crystal; space group; method; remark; calculated band gap [eV]; experiment
RbHo2Cu3S5; Cmcm; DFT-HSE06; 4f levels left out; 2.40; -
Ba3P2Se8; P2_1/c; DFT-HSE06; -; 2.04; -
Mg2VO3; P-3m1; r2SCAN+U; -; 2.45; -
Na5InCl8; Cmmm; G0W0 with spin-orbit coupling; -; 7.15; -
HgBeTe2; I-42d; an optimally tuned hybrid with spin-orbit coupling; -; 1.81; -
Sb2TeSe2; R-3m; DFT-HSE06; -; 0.73; -
BaAg2GeS4; I-42m; DD-r2SCANH with spin-orbit coupling; -; 2.07; band gap 2.12 eV (tetragonal)
chalcopyrite CdSiAs2; I-42d; DFT-HSE06; -; 1.51; band gap 1.6 eV
CaSb2F8; P1; r2SCAN+rVV10; -; 4.92; -
BaLaAuS3; Cmcm; DD-r2SCANH with spin-orbit coupling; -; 2.89; -
ordered Cd0.2Zn0.8S; P3m1; DFT-HSE06; -; 2.57; Cd0.2Zn0.8S (alloy, F-43m): band gap 3.25 eV (film, 190 nm, optical absorption)
β-GaO(OH); Pmn21; DFT-r2SCAN; -; 4.02; GaO(OH) (Pnma): band gap 4.9 eV (nanostructure, UV-vis absorption)
ordered LiIn0.5Al0.5Te2; I-4; r2SCAN+rVV10; -; 2.12; -
Ca3Ag2Zn2P4; P-3m1; DFT-HSE06; -; 0.09; -
MnN; F-43m; DFT-r2SCAN; -; 0.00; -
Bi2SiO5; Cmc21; DFT-HSE06; -; 4.02; -
anti-Ruddlesden–Popper Ca4As2O; I4/mmm; DFT-HSE06; -; 1.94; -
K6MgCl8; Fm-3m; DFT-HSE06; -; 6.26; -
AlSbSe3; Cmc2_1; HSE06+D3; -; 1.92; -
CaPd3P2; C2/m; HSE06 with spin-orbit coupling; -; 0.00; -
Gd3Pd4Zn4; Immm; DFT-r2SCAN; -; 0.00; -
LaNb2Os2; I4/mmm; r2SCAN+rVV10; -; 0.00; -
Ag2CdGeTe2Se2; C2; DFT-HSE06; -; 0.80; -
Ba3AlO; Pm-3m; DFT-r2SCAN; -; 0.00; -